{"formula": "CeMnRuGe2", "sg": "I-4m2", "xc": "r2SCAN meta-GGA", "magnetic moment [Bohr magnetons per atom]": 0.7}
{"formula": "Fe6Ga", "sg": "R-3m", "case": "neutral V(Fe)", "xc": "r2SCAN meta-GGA", "total magnetic moment change ΔM upon vacancy formation [μB]": -1.91}
{"formula": "alpha-P4S4", "xc": "r2SCAN+rVV10", "G-modulus [GPa]": 8, "E-modulus [GPa]": 19}
{"formula": "monoclinic fergusonite-type HoNbO4", "xc": "r2SCAN+rVV10", "remark": "4f moments left out", "magnetic moment [Bohr magnetons per atom]": 0.0}
{"formula": "β-Ca3Al2N4", "xc": "r2SCAN meta-GGA", "G-modulus [GPa]": 76, "E-modulus [GPa]": 188}
{"formula": "orthorhombic SrIrO3", "case": "(010) face, slab: large", "xc": "r2SCAN meta-GGA", "H adsorption energy (r2SCAN) [eV]": -1.10}
{"formula": "CuGa3As2Se2", "sg": "P-4m2", "xc": "r2SCAN meta-GGA", "formation energy [eV/atom]": -0.5}
{"formula": "Sc3InN2", "sg": "P63/mmc", "case": "F(i)", "xc": "r2SCAN meta-GGA", "binding energy of a single interstitial F atom [eV]": 3.77, "relaxation volume of one F interstitial [Å3]": 10.1, "change in total magnetization of the cell upon insertion of one F atom [μB]": 0.00}
{"formula": "Ag3Mn(IO3)6", "sg": "P-1", "xc": "r2SCAN meta-GGA", "formation energy [eV/atom]": -0.5}
{"formula": "Ca2Pt2Ge", "sg": "C2/c", "case": "(111) face", "xc": "DFT-LDA", "E_vac − E_F [eV]": 2.9}
{"formula": "Ti5Nb2Mo5", "sg": "C2/m", "case": "(310) face", "xc": "r2SCAN meta-GGA", "surface energy γ [J m⁻²]": 2.5}
{"formula": "La3Au3Sb4", "sg": "I-43d", "xc": "r2SCAN+rVV10", "formation energy [eV/atom]": -1.1}
{"formula": "Cs2MnF6", "sg": "Fm-3m", "xc": "r2SCAN+U", "remark": "the magnetic order is undecided", "magnetic moment [Bohr magnetons per atom]": 0.3}
{"formula": "BiHg4S2Cl5", "sg": "P21", "xc": "DD-RSH-CAM", "theoretical E_g (DD-RSH-CAM) [eV]": 3.80, "measured": "band gap = 2.52 eV (powder, diffuse reflectance)"}
{"formula": "Cu5Sn2Te7", "sg": "C2", "xc": "r2SCAN meta-GGA", "D_calc [g/cm³]": 6.13, "formation energy ΔE_cp relative to the most competing phases [meV/atom]": -20, "cohesive energy [eV/atom]": 3.17, "D(E_F) [per eV per atom]": 0.29}
{"formula": "Li2HfSe3", "sg": "C2/m", "xc": "r2SCAN+rVV10", "G-modulus [GPa]": 32, "E-modulus [GPa]": 77}
{"formula": "MgSn2O5", "sg": "Cmcm", "xc": "a search for surface states (r2SCAN)", "theoretical band gap narrowing due to unoccupied surface states [eV]": 0.00, "theoretical extent of occupied surface states into the band gap [eV]": 0.07, "theoretical combined extension of occupied and unoccupied surface states into the gap [eV]": 0.07}
{"formula": "FeAl8Si7O28", "sg": "P1", "xc": "r2SCAN meta-GGA", "remark": "the magnetic order is undecided", "maximum local moment m_max [μB]": 2.93, "saturation magnetisation μ_0M_s [T]": 0.10, "energy of the lowest non-ferromagnetic order relative to the ferromagnetic state [meV per magnetic atom]": 0.0}
{"formula": "Pm16MoSe7O48", "sg": "P-1", "xc": "HSE06 hybrid DFT", "remark": "4f levels left out", "theoretical energy gap [eV]": 4.0}
{"formula": "Cu2MgGeSe4", "sg": "I-42m", "xc": "r2SCAN meta-GGA", "electronic contribution to the dielectric constant from r2SCAN": 9.51}
{"formula": "LaNi4As2", "sg": "P42/mnm", "xc": "r2SCAN meta-GGA", "D_calc [g/cm³]": 8.36, "formation energy ΔE_cp relative to the most competing phases [meV/atom]": 91, "cohesive energy [eV/atom]": 4.62, "D(E_F) [per eV per atom]": 0.82}
{"formula": "CuCdIn4", "sg": "P4/mcc", "xc": "r2SCAN meta-GGA", "G-modulus [GPa]": 17, "E-modulus [GPa]": 45}
{"formula": "GaHf3N2", "sg": "P63/mmc", "case": "(10-10) face", "xc": "the study of adsorption in HSE06 (starting from r2SCAN's structures)", "H adsorption energy (HSE06) [eV]": -0.62, "N adsorption energy (HSE06) [eV]": -1.77, "HSE06 adsorption energy of H relative to that of N [eV]": 1.15}
{"formula": "KAg2SbS4", "sg": "I-42m", "xc": "HSE06 hybrid DFT", "theoretical energy gap [eV]": 1.3}
{"formula": "Ca2Cd3Se5", "sg": "I-4m2", "xc": "the study of doping limits (r2SCAN+rVV10, against HSE06's band edges)", "n-type doping limit below the CBM [eV]": -0.28, "E_F − E_V at the p-type doping limit [eV]": 0.34, "larger of the n-type and p-type doping limits [eV]": 0.34}
{"formula": "InGeTe3", "sg": "P-31m", "case": "(10-10) face, atoms: as cut", "xc": "band alignment in G0W0 (on r2SCAN's bands)", "quasiparticle ionisation energy (IE) from G_0W_0 [eV]": 5.58, "EA (G0W0) [eV]": 4.43}
{"formula": "NiAl15W8O48", "sg": "P312", "xc": "HSE06 hybrid DFT", "maximum local moment m_max [μB]": 2.12, "saturation magnetisation μ_0M_s [T]": 0.05}
{"formula": "SrGd2O4", "sg": "Pnma", "case": "ion: Cu, by: interstitial, directions: 1", "xc": "a search for hops corrected in HSE06 (with a learned potential, which alone relaxed some or all structures)", "HSE06 diffusion barrier for interstitial copper along the most favourable path [eV]": 0.963}
{"formula": "ScCoAl", "sg": "Amm2", "case": "(211) surface", "xc": "r2SCAN meta-GGA", "surface energy γ [J m⁻²]": 1.7}
{"formula": "BeSiAsP", "sg": "Cc", "case": "Li(Be)", "xc": "a hydrogen-like model (on r2SCAN's band mass)", "remark": "a hydrogen-like estimate", "deepest defect level measured from the nearest band edge [eV]": 0.05, "acceptor energy level E_A measured from the top of the valence band [eV]": 0.05}
{"formula": "ZrCoGa", "sg": "P-62m", "case": "(11-21) face", "xc": "r2SCAN meta-GGA", "remark": "on the ZrCo side of (11−21), next to Co, Ga and Zr", "E_ads(dissociated H2, adjacent fragments, r2SCAN) [eV]": -1.29}
{"formula": "Mg2Mn2Nb2O9", "sg": "P-3c1", "xc": "HSE06 hybrid DFT", "theoretical smallest valence-to-conduction band separation at the same k-point [eV]": 3.80}